DFT results

| compound | symmetry | system | theory | remark | result | measured |
|---|---|---|---|---|---|---|
| 3C-SiC | F-43m | +2.4% uniaxial strain along [110] | GGA-PBE | - | volume 10.6 Å³/atom | unstrained SiC (F-43m): volume 10.35 Å³/atom (diffraction) |
| rhombohedral ordered InP0.5As0.5 | R-3m | - | GGA-PBEsol | - | elastic constant C13 62.62 GPa; elastic constant C33 106.3 GPa; elastic constant C44 46.21 GPa; Poisson's ratio (Hill average) 0.316; longitudinal speed of sound in a polycrystal 4.315 km/s; transverse speed of sound in a polycrystal 2.236 km/s | - |
| HfNbN2 | P-6m2 | - | GGA-PBEsol | - | lowest optical phonon at the zone centre (negative if imaginary) 140.2 cm⁻¹; resistivity from phonons at 300 K (in the basal plane) 25.19 μΩ cm; resistivity from phonons at 300 K (along c) 67.07 μΩ cm; electron-phonon coupling constant λ 0.425 | - |
| rhombohedral SnCaN2 | R-3m | - | PET-OMat-S (machine-learned potential) | doubtful: the cell is unstable against strain in DFT | elastic constant C11 74.58 GPa; elastic constant C12 40.66 GPa; elastic constant C13 39.90 GPa; elastic constant C33 195.8 GPa; elastic constant C44 -26.03 GPa | - |
| cubic boron arsenide | F-43m | under uniaxial strain of +2.4% in the [001] direction | r²SCAN | - | volume 13.9 Å³/atom | unstrained BAs (F-43m): volume 13.63 Å³/atom (diffraction) |
| wurtzite aluminum nitride | - | - | GGA-PBEsol | - | calculated smallest direct gap 4.112 eV | band gap 6.2 eV (adamantine, 300 K) |
| tetragonal ordered Si0.5Ge0.25Sn0.25 | P-4m2 | - | GGA-PBEsol | - | bulk modulus 69 GPa | - |
| tetragonal Ag2Y | I4/mmm | - | PET-OMAD-S (machine-learned potential) | - | bulk modulus 83 GPa | - |
| cubic cuprous chloride (CuCl) | F-43m | same cell size and shape as CuBr | GLLB-SC | - | hole mass (harmonic mean over directions) 1.136 m_e | unstrained CuCl (F-43m): hole mass 2 m_e (experimental value from a literature table) |
| trigonal VWC2 | P-3m1 | - | LDA+SOC | - | volume 9.7 Å³/atom | - |
| Ba2NH | R-3m | +1% biaxial strain in the (0001) plane | GGA-PBE | - | calculated smallest direct gap 1.375 eV | - |
| cubic ordered PbTe0.25S0.75 | Pm-3m | - | GGA-PBEsol | - | bulk modulus 56 GPa | - |
| rock-salt ScS | Fm-3m | - | GGA-PBEsol | - | lattice constant a 5.145 Å; density 3.756 g/cm³; mean distance to the nearest neighbour 2.572 Å; shortest distance from S to its first shell of neighbours 2.572 Å; longest distance from S to its first shell of neighbours 2.572 Å | a = 5.192 Å (Guinier powder X-ray diffraction), density 3.59 g/cm³ (pycnometry) |
| orthorhombic cesium peroxide (CsO) | Immm | -1.2% isotropic strain within the (001) plane | HSE06@PBE | - | calculated band gap 3.42 eV | - |
| hexagonal RuZr2B | P6_3/mmc | - | r²SCAN | - | formation energy -0.28 eV/atom | - |
| tetragonal ordered Ga0.25Al0.75As | P-4m2 | - | GLLB-SC | doubtful | electron effective mass 0.33 m_e | - |
| OsSi | Pm-3m | - | MS2 | - | density of states within about 0.2 eV of the Fermi level 0.128 states/eV per atom | - |
| trigonal GaBP2 | P3m1 | external pressure of 1.5 GPa | HSE06@PBE | - | calculated band gap 0.98 eV | - |
| tetragonal dizirconium silicide (Zr2Si) | I4/mcm | - | SevenNet-l3i5 (machine-learned potential) | - | volume 19.5 Å³/atom | volume 19.39 Å³/atom (diffraction) |
| orthorhombic SnK | Cmcm | - | LDA | - | density of states within about 0.2 eV of the Fermi level 0.464 states/eV per atom | - |
| cubic PtZrGe | F-43m | under biaxial strain of +2% in the (111) plane, other dimensions fixed | PBE0@PBE | - | calculated band gap 1.86 eV | - |
| hexagonal WC | P-6m2 | - | GGA-PBEsol | - | volume 10.3 Å³/atom | volume 10.38 Å³/atom (diffraction) |
| fluorite-type CoSi2 | Fm-3m | - | GGA-PBEsol | - | resistivity at 300 K 9.1 μΩ cm | resistivity 17.25 μΩ cm |
| hexagonal TiTa2CN2 | P-6m2 | - | WC | - | formation energy -1.04 eV/atom | - |
| rock-salt magnesium selenide | - | - | r²SCAN | - | volume 20.4 Å³/atom | - |
| trigonal NbTaSi | P3m1 | - | r²SCAN | - | density of states within about 0.2 eV of the Fermi level 0.427 states/eV per atom; mean Fermi velocity 5.409 10⁵ m/s; shear modulus (Hill average) 40.77 GPa; Young's modulus (Hill average) 113.0 GPa; elastic constant C11 214.8 GPa; elastic constant C12 119.2 GPa | - |
| RuCuNb2 | P4/mmm | - | PET-OMAD-S (machine-learned potential) | without LO-TO splitting | highest zone-center phonon 213 cm-1 | - |
| zinc-blende ZnSe | F-43m | - | GGA-PBEsol | without LO-TO splitting | highest zone-center phonon 210 cm-1 | highest zone-centre phonon 205 cm⁻¹ (zinc blende, powder, 300 K, Raman scattering) |
| trigonal copper dialuminide (CuAl2) | P-3m1 | - | GGA-PBE | - | volume 14.8 Å³/atom | CuAl2 (I4/mcm): volume 14.96 Å³/atom (diffraction) |
| InAlP2 | P-4m2 | - | GGA-PBEsol | - | volume 22.7 Å³/atom | - |
| AuIn2 | Fm-3m | +0.5% uniaxial strain along [001] | GGA-PBEsol | - | resistivity times mean free path, ρλ (in the basal plane) 11.28 10⁻¹⁶ Ω m²; resistivity times mean free path, ρλ (along c) 11.00 10⁻¹⁶ Ω m²; energy relative to the unstrained cell -0.005 meV/atom; uniaxial stress, positive in tension 0.113 GPa | - |
| delafossite silver indium oxide | - | - | GGA-PBEsol | - | elastic constant C33 320.7 GPa; elastic constant C44 11.12 GPa; Poisson's ratio (Hill average) 0.383 | - |